## orthorhombic ordered Sn0.125Si0.375Ge0.5 in Pmm2
DFT (LDA) results
remark: without LO-TO splitting
highest optical phonon frequency at Γ: 404 cm⁻¹

## tetragonal iron(II) sulfide in P4/nmm
PBE+D3(BJ) results
formation energy: -0.59 eV atom⁻¹
expt.: FeS (phase not stated): formation enthalpy = -95.06 kJ/mol (298 K)

## hexagonal BaAgAs in P6_3/mmc, ε_biax = -3% in the (10-10) plane
DFT (PBEsol) results
average volume per atom: 25.8 A^3/atom
expt.: unstrained BaAgAs (P63/mmc): volume = 27.32 Å³/atom (diffraction)

## monoclinic TiHfCN in Pm
DFT (PBEsol) results
average volume per atom: 10.8 A^3/atom

## trigonal TiSiC2 in P3m1, ε_biax = -2% in the (0001) plane
PBE0 results
theoretical direct band gap: 2.191 eV

## B2 CdAg
optB88-vdW results
mean density of states in a window of roughly ±0.2 eV centred on E_F: 0.256 states/eV per atom
mean magnitude of the group velocity on the Fermi surface: 15.73 10⁵ m/s
G_Hill: 14.30 GPa
Young's modulus (Voigt–Reuss–Hill average): 40.27 GPa
C11: 74.25 GPa
C12: 72.01 GPa

## orthorhombic ordered Sc0.75In0.25N in Cmmm, -2% [001] uniaxial strain
GW (G₀W₀@PBE) results
theoretical direct band gap: 1.705 eV

## In2AlN3 in P3m1
GW (G₀W₀@LDA) results
theoretical bandgap: 0.94 eV

## monoclinic Nb2TiVO8 in Cm, ε_biax = -0.8% in the (001) plane
hybrid DFT (HSE06) results
largest local spin magnetic moment μ_spin: 1.398 μ_B

## La2FeTiS6 in Fm-3m
MACE-MPA-0 (machine-learned potential) results
formation energy: -1.31 eV atom⁻¹

## tetragonal SZO
DFT (PBEsol) results
formation energy: -3.41 eV atom⁻¹
expt.: SrZrO3 (Pnma): formation enthalpy = -3.665 eV/atom (298 K)

## NaPb in P4/mmm
DFT (PBE) results
mean density of states in a window of roughly ±0.2 eV centred on E_F: 0.493 states/eV per atom
mean magnitude of the group velocity on the Fermi surface: 10.08 10⁵ m/s
G_Hill: 11.60 GPa
Young's modulus (Voigt–Reuss–Hill average): 29.57 GPa
C11: 44.82 GPa
C12: 9.36 GPa

## trigonal Mg4GeSiO8 in P3m1
MACE-MPA-0 (machine-learned potential) results
formation energy: -2.67 eV atom⁻¹

## tetragonal Fe2PtNi5 in P4/mmm, -0.5% [001] uniaxial strain
DFT (PBE) results
net magnetization: 1.19 μ_B/atom

## trigonal ordered In0.5Ga0.5Te in P3m1
rev-vdW-DF2 results
formation energy: -0.29 eV atom⁻¹

## tetragonal WCoAs in P4/nmm
DFT (r2SCAN) results
theoretical bandgap: 0.00 eV